First-principles data

CdHg3S4 in R3m, at 0.5 GPa / PET-MAD-S 1.6 (machine-learned potential) / volume 25.7 Å3/atom
Ga4CO4 in I-4 / DFT-r2SCAN / volume 12.9 Å3/atom
HfVAl in P4/nmm / r²SCAN-L / mean density of states in a window of roughly ±0.2 eV centred on EF 0.854 states/eV per atom
HfMoS3Te in P3m1, at 2 GPa / r²SCAN+D3(BJ) / volume 20.4 Å3/atom
HfTi2 in P-6m2 / DFT-PBEsol (remark: doubtful: two programs disagree under PBEsol) / ρc (phonon-limited, 300 K) 50.85 uOhm cm
Pd2AgSn in P4/mmm, lattice parameters set to Au2AgSn values / DFT-HSE06 / mean density of states in a window of roughly ±0.2 eV centred on EF 0.297 states/eV per atom
SrPt3Si2 in P6/mmm / TM (remark: doubtful) / mean density of states in a window of roughly ±0.2 eV centred on EF 0.544 states/eV per atom
Cs3F2Br in P-3m1, (10-10)-plane biaxial strain: -1.5% / PET-OMat-S (machine-learned potential) / total energy per atom referenced to zero strain 1.353 meV atom⁻¹ / average in-plane stress (tensile positive) -0.394 GPa
Ti2Ru3Ga in P4/mmm / DFT-HSE06 / Hill shear modulus 118.6 GPa / E_Hill 305.5 GPa / stiffness matrix element C11 454.5 GPa / stiffness matrix element C12 127.4 GPa / stiffness matrix element C13 140.6 GPa / stiffness matrix element C33 434.9 GPa
Fe3CoNi2Zn2N2 in Fmmm / DFT-PBEsol / Voigt-Reuss-Hill Poisson ratio ν_VRH 0.294 / vL (polycrystal) 6.110 km s⁻¹ / transverse acoustic velocity vT in polycrystalline form 3.298 km s⁻¹ / Debye temperature from elastic wave velocities 504.6 K
InSbS3 in Cmc21 / rVV10 / formation energy from the elements -0.49 eV/atom
Re4S4Te3Se in R3m, (0001)-plane biaxial strain: +1% / DFT-HSE06 / calculated electronic band gap 0.50 eV
La3SnO in Pm-3m / BEEF-vdW / mean density of states in a window of roughly ±0.4 eV centred on EF 1.057 states/eV per atom
Mg6In2N in P4/mmm / r²SCAN+rVV10 (remark: doubtful: the average over energy may be far from the value at the Fermi level itself, and can even change the other way) / mean density of states in a window of roughly ±0.2 eV centred on EF 0.290 states/eV per atom
ordered Sr0.5Ca0.5O in I41/amd, +3% axial strain in the [110] direction / HSE06+BSE / refractive index n at 589 nm with electron-hole interaction 1.995
ordered Mg0.5Cd0.5Se in P-4m2, (001)-plane biaxial strain: -2.4% / DFT-r2SCAN / strain along the (001) plane normal 3.369 %
BaMg3S4 in P63/mmc / GLLB-SC / calculated minimum direct band gap 3.999 eV
Ta4CN in P-3m1 / DFT-r2SCAN / lattice constant a 3.102 angstrom / c-axis length 9.770 angstrom / calculated density 15.29 g/cm^3 / mean distance to the closest neighbouring atom 2.180 angstrom
Pd5In in P-6m2 / DFT-HSE06 / formation energy from the elements -0.13 eV/atom
La3Zn2Ga in Cmmm / DFT-r2SCAN / calculated electronic band gap 0.00 eV
Au2NaAg5 in Cmmm / DFT-PBEsol / B0 105 GPa
Rh2Zn4GeSi in P-6m2 / MACE-MPA-0 (machine-learned potential) / volume 15.2 Å3/atom
TiO2-II in Pbcn, +2.4% uniaxial strain along [010] / DFT-r2SCAN / volume 10.3 Å3/atom; vs measured: unstrained TiO2 (P42/mnm): volume = 10.40 Å³/atom (diffraction)
SrCaCd2Sn2 in P3m1 / PET-OMAD-S (machine-learned potential) / lowest optical phonon frequency at Γ (imaginary shown as negative) 71.69 cm-1
Cs2KLuCl6 in Fm-3m / DFT-HSE06 / calculated minimum direct band gap 6.575 eV
AlNbO4 in F-43m / SCAN (remark: doubtful: it includes the strain energy of another functional's geometry) / relative energy vs. the C2/m polymorph 123.2 meV atom⁻¹
Na2SnZrSe2S2 in P2/m / DFT-PBEsol / transverse acoustic velocity vT in polycrystalline form 2.506 km s⁻¹ / Debye temperature from elastic wave velocities 291.0 K
MgZnCd2Te2Se2 in Cm / DFT-PBEsol (remark: doubtful) / average high-frequency dielectric constant 7.566 / static refractive index n(0) averaged over directions 2.751
K2MgGeSe4 in I-42m / rev-vdW-DF2 / volume 26.7 Å3/atom
ZrVS4 in Cm / r²SCAN+D3(BJ) / volume 19.6 Å3/atom
Ti5NbAl2C4 in P3m1 / DFT-PBEsol / lowest optical phonon frequency at Γ (imaginary shown as negative) 75.41 cm-1 / ab-plane electron-phonon resistivity at 300 K 32.59 uOhm cm / ρc (phonon-limited, 300 K) 124.8 uOhm cm / electron-phonon interaction constant lambda 0.333 / mean free path of electrons at 300 K 6.801 nm
RbKAs2F8 in C2 / DFT-r2SCAN / volume 17.8 Å3/atom